Relaxed structures from a DFT study of Gd on Sb's site in Sb2Se3 (Pnma)

They can include metastable forms and reference structures, such as a clean host or a free molecule. Learned potentials proposed many of the starting structures, and made any amorphous part.

A periodic cell (GdSb23Se36), relaxed in r2SCAN+rVV10:
60
Lattice="0 0 -11.609 0 -11.9659 0 -12.0115 0 0" pbc="T T T"
Sb -4.257 -8.936 -11.194
Sb -4.269 -4.968 -11.157
Sb -4.259 -1.006 -11.192
Se -10.45 -5.016 -11.056
Se -10.574 -1.077 -10.97
Se -10.576 -8.951 -10.947
Se -6.619 -8.985 -10.1
Se -6.642 -4.983 -10.09
Se -6.627 -0.988 -10.102
Sb -11.676 -6.959 -9.685
Sb -11.682 -3.05 -9.713
Gd -0.074 -10.987 -9.546
Se -3.396 -10.964 -9.379
Se -3.446 -6.971 -9.365
Se -3.446 -2.982 -9.363
Se -9.524 -10.984 -8.146
Se -9.525 -6.95 -8.077
Se -9.534 -3.039 -8.087
Sb -5.618 -6.958 -7.796
Sb -5.619 -2.955 -7.793
Sb -5.588 -10.936 -7.708
Se -0.643 -9.012 -7.388
Se -0.652 -0.963 -7.375
Se -0.687 -4.985 -7.192
Sb -10.241 -9.058 -6.384
Se -4.427 -8.925 -6.397
Se -4.464 -4.95 -6.43
Sb -10.247 -0.967 -6.382
Se -4.429 -0.976 -6.398
Sb -10.289 -5.003 -6.223
Sb -1.735 -10.949 -5.266
Sb -1.742 -6.936 -5.305
Sb -1.75 -3.008 -5.313
Se -7.497 -11.005 -5.204
Se -7.545 -7.019 -5.186
Se -7.548 -3.019 -5.187
Se -11.328 -10.971 -4.337
Se -11.366 -7.023 -4.294
Se -11.377 -2.954 -4.298
Sb -6.365 -8.995 -3.812
Sb -6.388 -5.015 -3.834
Sb -6.361 -1.04 -3.812
Se -2.484 -8.988 -3.492
Se -2.511 -4.971 -3.542
Se -2.484 -0.957 -3.495
Se -8.542 -8.991 -2.244
Se -8.539 -4.992 -2.244
Se -8.542 -0.994 -2.248
Sb -0.274 -4.957 -2.007
Sb -0.272 -0.996 -1.951
Sb -0.277 -8.927 -1.928
Se -5.376 -10.971 -1.486
Se -5.366 -6.979 -1.487
Se -5.368 -2.995 -1.487
Se -1.53 -6.929 -0.669
Se -1.536 -2.99 -0.677
Se -1.492 -10.963 -0.564
Sb -7.751 -10.987 -0.42
Sb -7.759 -7.011 -0.434
Sb -7.762 -2.987 -0.431

A periodic cell (GdSb23Se36, charge +2), relaxed in r2SCAN+rVV10:
60
Lattice="0 0 -11.609 0 -11.9659 0 -12.0115 0 0" pbc="T T T"
Sb -4.278 -8.942 -11.257
Sb -4.226 -1.016 -11.279
Sb -4.235 -4.981 -11.185
Se -10.652 -8.933 -10.893
Se -10.47 -4.952 -10.919
Se -10.42 -0.795 -10.543
Se -6.553 -1.002 -10.152
Se -6.613 -8.989 -10.124
Se -6.612 -4.984 -10.117
Sb -11.772 -6.926 -9.659
Gd -0.335 -10.871 -9.531
Se -3.393 -10.964 -9.424
Se -3.434 -6.982 -9.398
Sb -11.753 -3.031 -9.422
Se -3.4 -2.995 -9.413
Se -9.577 -11.528 -8.674
Se -9.57 -6.949 -8.053
Se -9.507 -3.062 -8.015
Sb -5.592 -6.964 -7.835
Sb -5.556 -2.973 -7.824
Sb -5.567 -10.955 -7.726
Se -0.697 -0.965 -7.367
Se -0.703 -8.992 -7.347
Se -0.66 -4.95 -7.225
Se -4.436 -8.934 -6.404
Se -4.447 -4.971 -6.423
Sb -10.3 -1.026 -6.354
Se -4.415 -0.981 -6.396
Sb -10.383 -8.822 -6.215
Sb -10.243 -5.001 -6.236
Se -7.574 -11.015 -5.308
Sb -1.763 -3.058 -5.338
Sb -1.816 -10.892 -5.23
Se -7.577 -7.03 -5.234
Sb -1.829 -6.952 -5.208
Se -7.56 -3.04 -5.234
Se -11.29 -7.08 -4.409
Se -11.403 -10.949 -4.291
Se -11.356 -2.897 -4.336
Sb -6.426 -9.018 -3.869
Sb -6.411 -5.029 -3.866
Sb -6.443 -1.025 -3.882
Se -2.367 -4.984 -3.485
Se -2.495 -0.988 -3.486
Se -2.479 -8.931 -3.44
Se -8.575 -9.003 -2.255
Se -8.544 -4.994 -2.245
Se -8.583 -0.999 -2.246
Sb -0.225 -0.944 -2.213
Sb -0.206 -8.93 -1.762
Sb -0.118 -4.915 -1.744
Se -5.356 -10.981 -1.534
Se -5.371 -6.998 -1.535
Se -5.344 -3.001 -1.543
Se -1.473 -10.969 -0.626
Se -1.524 -6.871 -0.611
Se -1.337 -2.9 -0.61
Sb -7.724 -10.99 -0.457
Sb -7.744 -7.016 -0.453
Sb -7.705 -3.007 -0.45

A periodic cell (GdSb23Se36, charge -2), relaxed in r2SCAN+rVV10 with forces of up to 0.15 eV/Å left:
60
Lattice="0 0 -11.609 0 -11.9659 0 -12.0115 0 0" pbc="T T T"
Sb -4.286 -8.936 -11.209
Sb -4.091 -4.957 -11.223
Sb -4.307 -0.996 -11.215
Se -10.47 -5.011 -11.106
Se -10.545 -1.021 -10.952
Se -10.55 -9.03 -10.904
Se -6.605 -4.974 -10.155
Se -6.653 -8.975 -10.118
Se -6.672 -0.982 -10.127
Sb -11.78 -6.915 -9.708
Sb -11.759 -3.074 -9.742
Gd -0.111 -11.007 -9.451
Se -3.49 -10.957 -9.354
Se -3.5 -6.967 -9.367
Se -3.482 -2.968 -9.372
Se -9.527 -10.996 -8.194
Se -9.542 -6.93 -8.178
Se -9.548 -3.052 -8.191
Sb -5.713 -6.924 -7.872
Sb -5.699 -2.972 -7.864
Sb -5.699 -10.926 -7.74
Se -0.664 -8.967 -7.493
Se -0.677 -1.034 -7.467
Se -0.728 -4.978 -7.242
Se -4.526 -4.942 -6.473
Sb -10.273 -9.013 -6.444
Se -4.525 -8.906 -6.446
Sb -10.281 -0.991 -6.436
Se -4.51 -0.975 -6.441
Sb -10.351 -5.007 -6.248
Se -7.533 -10.997 -5.211
Sb -1.844 -10.941 -5.21
Se -7.58 -7.019 -5.199
Sb -1.743 -6.997 -5.226
Se -7.583 -3.019 -5.204
Sb -1.745 -2.968 -5.188
Se -11.317 -10.969 -4.598
Se -11.313 -7.048 -4.412
Se -11.327 -2.957 -4.359
Sb -6.322 -8.989 -3.878
Sb -6.374 -5.016 -3.9
Sb -6.318 -1.035 -3.905
Se -2.405 -9.038 -3.461
Se -2.529 -5.003 -3.519
Se -2.408 -0.881 -3.442
Se -8.531 -8.966 -2.289
Se -8.522 -4.988 -2.267
Se -8.531 -0.996 -2.296
Sb -0.351 -4.975 -1.774
Sb -11.895 -0.583 -1.727
Sb -11.895 -9.444 -1.607
Se -5.398 -10.957 -1.513
Se -5.34 -6.975 -1.526
Se -5.346 -2.977 -1.519
Se -1.571 -3.007 -0.607
Sb -7.825 -10.974 -0.528
Se -1.576 -6.897 -0.535
Se -1.64 -11.013 -0.351
Sb -7.72 -6.951 -0.444
Sb -7.728 -3.021 -0.439

A periodic cell (GdSb23Se36, charge -1, atomic moments summing to 0.4 μB), relaxed in r2SCAN+rVV10:
60
Lattice="0 0 -11.609 0 -11.9659 0 -12.0115 0 0" pbc="T T T"
Sb -4.248 -8.938 -11.211
Sb -4.235 -4.958 -11.154
Sb -4.263 -0.99 -11.216
Se -10.463 -5.011 -11.08
Se -10.573 -8.961 -10.956
Se -10.576 -1.072 -10.979
Se -6.632 -8.991 -10.104
Se -6.648 -4.979 -10.076
Se -6.638 -0.984 -10.103
Sb -11.729 -6.96 -9.7
Sb -11.716 -3.065 -9.73
Gd -0.079 -10.984 -9.546
Se -3.395 -10.957 -9.389
Se -3.457 -6.972 -9.368
Se -3.441 -2.972 -9.371
Se -9.523 -10.99 -8.155
Se -9.535 -6.955 -8.107
Se -9.548 -3.056 -8.111
Sb -5.645 -6.956 -7.803
Sb -5.626 -2.948 -7.807
Sb -5.589 -10.929 -7.711
Se -0.637 -9.016 -7.412
Se -0.658 -0.956 -7.38
Se -0.7 -4.987 -7.192
Sb -10.234 -9.058 -6.399
Se -4.431 -8.923 -6.407
Se -4.473 -4.95 -6.44
Sb -10.256 -0.971 -6.384
Se -4.426 -0.97 -6.409
Sb -10.291 -5.014 -6.249
Sb -1.743 -6.938 -5.283
Sb -1.749 -3.002 -5.302
Se -7.49 -11.003 -5.195
Sb -1.734 -10.945 -5.247
Se -7.538 -7.024 -5.181
Se -7.547 -3.018 -5.188
Se -11.315 -10.972 -4.344
Se -11.361 -7.026 -4.297
Se -11.373 -2.96 -4.302
Sb -6.351 -9.003 -3.792
Sb -6.371 -5.016 -3.846
Sb -6.356 -1.043 -3.8
Se -2.476 -8.989 -3.469
Se -2.513 -4.971 -3.537
Se -2.471 -0.936 -3.478
Se -8.542 -8.991 -2.233
Se -8.529 -4.998 -2.24
Se -8.54 -0.998 -2.241
Sb -0.259 -4.956 -1.974
Sb -0.243 -8.957 -1.894
Sb -0.217 -0.967 -1.943
Se -5.37 -10.97 -1.497
Se -5.36 -6.977 -1.489
Se -5.363 -2.992 -1.484
Se -1.536 -2.993 -0.672
Se -1.537 -6.921 -0.636
Se -1.496 -10.966 -0.541
Sb -7.781 -10.986 -0.407
Sb -7.757 -7.009 -0.415
Sb -7.762 -3.006 -0.417

A periodic cell (GdSb23Se36, charge +1, atomic moments summing to 0.7 μB), relaxed in r2SCAN+rVV10:
60
Lattice="0 0 -11.609 0 -11.9659 0 -12.0115 0 0" pbc="T T T"
Sb -4.258 -8.939 -11.203
Sb -4.255 -4.974 -11.153
Sb -4.254 -1.012 -11.203
Se -10.424 -4.99 -11.019
Se -10.576 -8.948 -10.914
Se -10.568 -1.023 -10.921
Se -6.612 -8.991 -10.098
Se -6.63 -4.986 -10.091
Se -6.616 -0.993 -10.109
Sb -11.713 -6.936 -9.721
Sb -11.705 -3.024 -9.725
Gd -0.147 -10.964 -9.534
Se -3.381 -10.969 -9.39
Se -3.435 -6.98 -9.369
Se -3.429 -2.991 -9.371
Se -9.564 -10.961 -8.157
Se -9.545 -6.944 -8.077
Se -9.546 -3.005 -8.08
Sb -5.609 -6.965 -7.799
Sb -5.602 -2.961 -7.793
Sb -5.576 -10.942 -7.7
Se -0.683 -8.997 -7.371
Se -0.684 -0.953 -7.359
Se -0.715 -4.967 -7.193
Sb -10.279 -9.008 -6.393
Se -4.419 -8.931 -6.394
Se -4.451 -4.959 -6.427
Se -4.414 -0.981 -6.396
Sb -10.275 -0.939 -6.393
Sb -10.314 -4.98 -6.242
Sb -1.734 -10.943 -5.25
Sb -1.75 -6.931 -5.298
Sb -1.757 -3.001 -5.306
Se -7.498 -11.016 -5.227
Se -7.55 -7.032 -5.202
Se -7.545 -3.028 -5.203
Se -11.33 -10.958 -4.297
Se -11.358 -7.01 -4.291
Se -11.371 -2.945 -4.283
Sb -6.394 -5.023 -3.853
Sb -6.376 -9 -3.822
Sb -6.364 -1.044 -3.827
Se -2.477 -8.978 -3.472
Se -2.504 -4.976 -3.52
Se -2.488 -0.961 -3.476
Se -8.539 -1.002 -2.253
Se -8.549 -8.997 -2.248
Se -8.537 -5.001 -2.247
Sb -0.266 -4.96 -2.015
Sb -0.275 -1 -1.971
Sb -0.269 -8.944 -1.932
Se -5.368 -10.982 -1.497
Se -5.352 -6.99 -1.504
Se -5.355 -3.007 -1.501
Se -1.51 -6.931 -0.661
Se -1.516 -2.994 -0.666
Se -1.491 -10.963 -0.574
Sb -7.742 -10.998 -0.432
Sb -7.738 -7.021 -0.446
Sb -7.741 -2.997 -0.442

A periodic cell (GdSb23Se36), relaxed in r2SCAN+rVV10:
60
Lattice="0 0 -11.609 0 -11.9659 0 -12.0115 0 0" pbc="T T T"
Sb -4.363 -9.033 -11.291
Sb -4.368 -0.925 -11.272
Sb -4.25 -4.964 -11.11
Se -10.446 -9.108 -11.023
Se -10.456 -0.938 -11.025
Se -10.474 -5.018 -10.947
Se -6.688 -8.952 -10.089
Se -6.633 -4.986 -10.089
Se -6.69 -1.011 -10.081
Sb -11.703 -11.002 -9.608
Sb -11.621 -6.979 -9.539
Sb -11.63 -3.048 -9.532
Se -3.484 -10.959 -9.432
Se -3.439 -6.992 -9.408
Se -3.459 -2.969 -9.383
Se -9.504 -10.984 -8.09
Se -9.423 -7.023 -8.071
Se -9.431 -2.98 -8.072
Sb -5.585 -10.942 -7.774
Sb -5.56 -6.957 -7.807
Sb -5.59 -2.982 -7.777
Se -0.529 -5.001 -7.456
Se -0.601 -8.971 -7.304
Se -0.602 -1.005 -7.312
Se -4.435 -8.959 -6.411
Se -4.441 -4.957 -6.393
Se -4.441 -0.96 -6.417
Sb -10.191 -5.008 -6.271
Sb -10.223 -8.993 -6.234
Sb -10.229 -1.018 -6.235
Sb -1.714 -10.948 -5.419
Sb -1.723 -6.978 -5.337
Sb -1.734 -2.956 -5.333
Se -7.578 -10.991 -5.179
Se -7.542 -7.012 -5.185
Se -7.537 -2.99 -5.184
Se -11.342 -10.972 -4.352
Se -11.321 -6.964 -4.368
Se -11.325 -3.018 -4.377
Sb -6.395 -5.007 -3.846
Sb -6.472 -9.015 -3.722
Sb -6.464 -0.989 -3.729
Se -2.469 -8.948 -3.588
Se -2.48 -0.998 -3.589
Se -2.45 -4.972 -3.544
Se -8.58 -4.99 -2.274
Se -8.639 -8.974 -2.205
Se -8.634 -1.006 -2.205
Sb -0.293 -8.934 -2.003
Sb -0.303 -0.96 -2
Sb -0.291 -4.944 -1.937
Se -5.419 -6.985 -1.527
Se -5.417 -2.986 -1.52
Se -5.51 -10.969 -1.415
Se -1.527 -10.927 -0.698
Se -1.492 -6.954 -0.644
Se -1.497 -2.933 -0.641
Sb -7.793 -6.983 -0.469
Sb -7.797 -3.013 -0.48
Gd -8.104 -10.98 -0.082

A periodic cell (GdSb23Se36, charge +2), relaxed in r2SCAN+rVV10:
60
Lattice="0 0 -11.609 0 -11.9659 0 -12.0115 0 0" pbc="T T T"
Gd -8.321 -11.113 -11.331
Sb -4.288 -8.944 -11.162
Sb -4.282 -4.945 -11.238
Se -10.488 -9.109 -11.111
Se -10.591 -0.998 -11.067
Se -10.482 -5.014 -10.996
Sb -4.315 -0.993 -10.948
Se -6.638 -4.968 -10.088
Se -6.654 -8.957 -9.997
Se -6.694 -1.035 -9.914
Sb -11.762 -10.982 -9.634
Sb -11.609 -6.986 -9.575
Sb -11.678 -3.074 -9.56
Se -3.464 -6.992 -9.401
Se -3.459 -10.963 -9.287
Se -3.508 -2.908 -9.312
Se -9.51 -10.996 -8.217
Se -9.415 -7.02 -8.12
Se -9.455 -2.997 -8.118
Sb -5.667 -6.847 -7.897
Sb -5.669 -11.029 -7.783
Sb -5.682 -2.961 -7.591
Se -0.54 -5.03 -7.483
Se -0.603 -8.985 -7.381
Se -0.599 -0.999 -7.36
Se -4.44 -8.899 -6.533
Se -4.406 -4.96 -6.449
Sb -10.248 -8.968 -6.292
Sb -10.206 -4.996 -6.307
Sb -10.234 -1.053 -6.299
Se -4.493 -0.951 -6.331
Sb -1.684 -10.97 -5.444
Sb -1.699 -6.968 -5.368
Sb -1.726 -2.971 -5.374
Se -7.564 -10.923 -5.209
Se -7.563 -6.993 -5.162
Se -7.532 -2.998 -5.116
Se -11.326 -10.982 -4.379
Se -11.289 -6.985 -4.419
Se -11.303 -3.013 -4.441
Sb -6.047 -8.942 -4.323
Sb -6.363 -4.972 -3.763
Sb -6.501 -0.914 -3.657
Se -2.481 -8.945 -3.639
Se -2.437 -4.98 -3.592
Se -2.494 -1.014 -3.638
Se -8.548 -5.081 -2.246
Se -8.704 -1.016 -2.158
Sb -0.357 -8.951 -2.018
Sb -0.344 -0.954 -2.034
Se -7.9 -9.358 -1.941
Sb -0.313 -4.946 -1.918
Se -5.962 -10.679 -1.484
Se -5.435 -2.966 -1.5
Se -5.288 -6.94 -1.384
Se -1.61 -10.931 -0.753
Se -1.531 -6.948 -0.654
Se -1.543 -2.942 -0.665
Sb -7.873 -3.051 -0.567
Sb -7.638 -7.004 -0.258

A periodic cell (GdSb23Se36, charge +1, atomic moments summing to 0.7 μB), relaxed in r2SCAN+rVV10:
60
Lattice="0 0 -11.609 0 -11.9659 0 -12.0115 0 0" pbc="T T T"
Sb -4.379 -9.058 -11.303
Sb -4.403 -0.931 -11.27
Se -10.438 -9.104 -11.059
Se -10.488 -5.004 -10.964
Sb -4.245 -4.983 -11.022
Se -10.455 -0.926 -11.048
Se -6.692 -8.954 -10.092
Se -6.711 -1.018 -10.064
Se -6.635 -4.987 -10.038
Sb -11.679 -10.977 -9.606
Sb -11.628 -6.945 -9.512
Sb -11.627 -3.034 -9.526
Se -3.503 -10.98 -9.43
Se -3.439 -7.005 -9.362
Se -3.463 -2.977 -9.346
Se -9.491 -10.976 -8.099
Se -9.416 -7.028 -8.081
Se -9.424 -2.964 -8.082
Sb -5.616 -10.956 -7.775
Sb -5.595 -6.959 -7.796
Sb -5.626 -2.99 -7.772
Se -0.532 -5.002 -7.51
Se -0.619 -8.971 -7.31
Se -0.617 -0.994 -7.319
Se -4.438 -8.978 -6.432
Se -4.46 -4.963 -6.391
Se -4.449 -0.963 -6.431
Sb -10.211 -4.997 -6.293
Sb -10.247 -8.984 -6.24
Sb -10.249 -1.017 -6.244
Sb -1.705 -10.953 -5.416
Sb -1.744 -6.981 -5.289
Sb -1.752 -2.955 -5.291
Se -7.595 -10.988 -5.17
Se -7.547 -7.015 -5.177
Se -7.545 -2.993 -5.187
Se -11.339 -10.974 -4.351
Se -11.322 -6.956 -4.382
Se -11.322 -3.026 -4.396
Sb -6.355 -5.004 -3.873
Sb -6.435 -9.002 -3.77
Sb -6.441 -1.001 -3.784
Se -2.478 -8.947 -3.578
Se -2.482 -1.004 -3.579
Se -2.462 -4.968 -3.519
Se -8.557 -4.991 -2.305
Se -8.593 -8.983 -2.21
Se -8.6 -0.999 -2.22
Sb -0.295 -8.944 -1.974
Sb -0.294 -0.971 -1.967
Sb -0.297 -4.954 -1.885
Se -5.382 -6.992 -1.56
Se -5.389 -3 -1.55
Se -5.508 -10.977 -1.385
Se -1.539 -10.938 -0.694
Se -1.514 -6.962 -0.623
Se -1.516 -2.933 -0.62
Sb -7.762 -6.992 -0.515
Sb -7.781 -3.006 -0.537
Gd -8.133 -10.978 -0.053

A periodic cell (GdSb47Se72, charge -1, atomic moments summing to 0.4 μB), relaxed in r2SCAN+rVV10:
120
Lattice="0 11.9659 11.609 0 11.9659 -11.609 -12.0115 0 11.609" pbc="T T T"
Gd -0.085 12.962 -9.613
Se -0.642 10.995 -7.486
Se -0.629 14.934 -7.495
Sb -1.741 12.964 -5.379
Sb -1.765 8.902 -5.35
Sb -6.337 10.948 -3.838
Se -2.519 7.004 -3.571
Se -2.506 11.003 -3.588
Se -2.507 14.937 -3.589
Se -8.532 10.975 -2.301
Sb -0.282 3.039 -1.955
Sb -0.304 7.05 -2.019
Sb -0.325 11.005 -2.022
Sb -0.331 14.921 -2.02
Sb -0.312 18.871 -2.024
Se -5.381 8.976 -1.534
Se -5.402 12.96 -1.515
Se -5.38 16.947 -1.533
Se -1.54 5.062 -0.683
Se -1.532 9.028 -0.666
Se -1.535 16.901 -0.665
Se -1.541 20.863 -0.687
Se -1.538 12.966 -0.635
Sb -7.771 8.974 -0.484
Sb -7.788 12.957 -0.462
Sb -4.245 7.012 0.421
Sb -4.278 10.98 0.419
Sb -4.279 14.954 0.423
Sb -4.251 18.932 0.425
Se -10.589 10.881 0.583
Se -6.638 6.99 1.465
Se -6.678 10.97 1.458
Se -6.677 14.959 1.464
Se -3.467 5.008 2.211
Se -3.482 8.994 2.23
Se -3.507 12.96 2.23
Se -3.484 16.931 2.232
Se -3.468 20.92 2.214
Se -9.512 12.955 3.381
Se -9.496 8.921 3.459
Se -9.492 16.992 3.458
Sb -5.65 4.99 3.766
Sb -5.671 8.984 3.797
Sb -5.684 12.969 3.819
Sb -5.67 16.956 3.799
Sb -5.65 20.949 3.77
Se -0.657 7.018 4.321
Se -0.644 10.976 4.326
Se -0.645 14.952 4.328
Se -0.662 18.908 4.335
Se -4.472 6.994 5.144
Sb -10.242 11.022 5.141
Sb -10.234 14.896 5.145
Se -4.469 18.95 5.145
Se -4.426 3.032 5.165
Se -4.47 10.976 5.16
Se -4.469 14.959 5.157
Se -4.427 22.912 5.163
Sb -10.272 7.014 5.342
Sb -10.272 18.908 5.337
Sb -1.73 9.017 6.223
Sb -1.724 16.907 6.233
Sb -1.761 5.059 6.257
Sb -1.758 12.965 6.325
Se -7.484 0.99 6.357
Se -7.531 4.98 6.393
Se -7.543 8.978 6.38
Se -7.526 12.959 6.404
Se -7.541 16.932 6.383
Se -7.532 20.93 6.394
Se -11.375 9.008 7.242
Se -11.344 12.96 7.185
Se -11.37 16.91 7.236
Se -11.366 4.985 7.325
Sb -6.349 6.98 7.729
Sb -6.328 10.962 7.746
Sb -6.327 14.948 7.749
Sb -6.352 18.931 7.735
Sb -6.342 2.996 7.772
Se -2.527 6.959 8.031
Se -2.515 10.97 8.086
Se -2.513 14.951 8.096
Se -8.537 2.988 9.312
Se -8.512 7.009 9.319
Se -8.508 10.974 9.328
Se -8.504 14.951 9.328
Se -8.517 18.917 9.317
Sb -0.28 10.907 9.64
Se -5.337 8.971 10.093
Se -5.337 12.958 10.071
Se -5.333 16.951 10.092
Se -1.495 12.956 11.001
Sb -7.767 4.973 11.129
Sb -7.736 8.975 11.137
Sb -7.727 12.955 11.129
Sb -7.729 16.938 11.138
Sb -4.236 10.943 11.982
Sb -4.228 14.995 11.979
Se -10.586 3.059 12.195
Se -10.457 7.075 12.159
Se -10.458 10.996 12.202
Se -10.457 14.927 12.203
Se -10.457 18.84 12.156
Se -6.641 6.975 13.082
Se -6.597 10.985 13.078
Se -6.589 14.947 13.075
Sb -11.683 5.053 13.477
Sb -11.683 20.86 13.471
Sb -11.657 9.011 13.563
Sb -11.662 12.963 13.564
Sb -11.656 16.91 13.566
Se -3.38 12.965 13.809
Se -9.496 8.976 15.148
Se -9.502 12.96 15.163
Se -9.499 16.94 15.152
Sb -5.574 12.975 15.469
Sb -10.264 10.962 16.968
Sb -10.265 14.954 16.971
Se -11.371 8.966 18.929
Se -11.359 12.957 18.936

A periodic cell (GdSb47Se72, charge +1, atomic moments summing to 0.7 μB), relaxed in r2SCAN+rVV10:
120
Lattice="0 11.9659 11.609 0 11.9659 -11.609 -12.0115 0 11.609" pbc="T T T"
Gd -0.113 12.974 -9.597
Se -0.67 10.996 -7.469
Se -0.666 14.944 -7.474
Sb -1.751 12.974 -5.374
Sb -1.777 8.933 -5.343
Sb -6.374 10.951 -3.835
Se -2.543 7.011 -3.57
Se -2.533 11.005 -3.578
Se -2.531 14.936 -3.578
Se -8.56 10.983 -2.289
Sb -0.314 3.045 -1.955
Sb -0.336 7.047 -2.031
Sb -0.356 11.001 -2.018
Sb -0.355 14.934 -2.017
Sb -0.334 18.887 -2.025
Se -5.393 8.988 -1.527
Se -5.417 12.972 -1.511
Se -5.396 16.955 -1.527
Se -1.558 5.066 -0.679
Se -1.544 9.024 -0.663
Se -1.546 16.919 -0.664
Se -1.558 20.875 -0.683
Se -1.548 12.974 -0.636
Sb -7.777 8.986 -0.477
Sb -7.796 12.961 -0.452
Sb -4.276 7.016 0.429
Sb -4.3 10.991 0.419
Sb -4.301 14.965 0.42
Sb -4.278 18.936 0.428
Se -10.598 10.909 0.602
Se -6.66 7 1.48
Se -6.687 10.978 1.475
Se -6.689 14.96 1.476
Se -3.468 5.014 2.214
Se -3.491 9.004 2.229
Se -3.509 12.974 2.225
Se -3.49 16.944 2.23
Se -3.473 20.931 2.212
Se -9.525 12.97 3.394
Se -9.517 8.945 3.472
Se -9.514 17 3.471
Sb -5.635 5.004 3.779
Sb -5.656 8.999 3.807
Sb -5.668 12.979 3.815
Sb -5.655 16.963 3.808
Sb -5.639 20.96 3.775
Se -0.682 7.019 4.331
Se -0.654 10.987 4.328
Se -0.655 14.961 4.329
Se -0.682 18.928 4.328
Sb -10.278 11.034 5.145
Sb -10.276 14.915 5.143
Se -4.438 3.038 5.174
Se -4.477 7.003 5.153
Se -4.477 10.988 5.171
Se -4.476 14.968 5.17
Se -4.477 18.962 5.152
Se -4.437 22.92 5.168
Sb -10.303 7.019 5.34
Sb -10.301 18.929 5.338
Sb -1.733 9.015 6.233
Sb -1.737 16.934 6.235
Sb -1.77 5.048 6.267
Sb -1.748 12.975 6.317
Se -7.497 0.995 6.361
Se -7.547 4.99 6.404
Se -7.566 8.984 6.394
Se -7.548 12.967 6.409
Se -7.561 16.94 6.392
Se -7.549 20.932 6.401
Se -11.383 9.023 7.248
Se -11.363 12.972 7.205
Se -11.376 16.92 7.245
Se -11.379 4.987 7.327
Sb -6.381 6.984 7.747
Sb -6.379 18.936 7.742
Sb -6.374 2.998 7.779
Sb -6.367 10.968 7.751
Sb -6.357 14.954 7.754
Se -2.538 6.964 8.036
Se -2.523 10.981 8.088
Se -2.524 14.965 8.092
Se -8.56 2.989 9.329
Se -8.539 7.009 9.331
Se -8.532 10.978 9.34
Se -8.526 14.962 9.338
Se -8.535 18.928 9.332
Sb -0.312 10.921 9.645
Se -5.345 8.986 10.098
Se -5.343 12.972 10.076
Se -5.345 16.962 10.099
Se -1.513 12.966 11.007
Sb -7.778 4.977 11.139
Sb -7.737 8.977 11.141
Sb -7.721 12.963 11.134
Sb -7.735 16.946 11.143
Sb -4.253 10.953 11.99
Sb -4.254 15.002 11.988
Se -10.597 3.07 12.208
Se -10.465 7.074 12.173
Se -10.468 10.995 12.217
Se -10.469 14.945 12.215
Se -10.466 18.87 12.172
Se -6.66 6.979 13.091
Se -6.612 10.988 13.085
Se -6.611 14.954 13.088
Sb -11.699 5.064 13.471
Sb -11.701 20.887 13.474
Sb -11.66 9.02 13.571
Sb -11.664 12.977 13.576
Sb -11.66 16.93 13.569
Se -3.383 12.976 13.811
Se -9.504 8.991 15.158
Se -9.503 12.977 15.165
Se -9.504 16.96 15.158
Sb -5.561 12.981 15.468
Sb -10.279 10.986 16.969
Sb -10.279 14.969 16.968
Se -11.376 8.987 18.935
Se -11.359 12.974 18.942
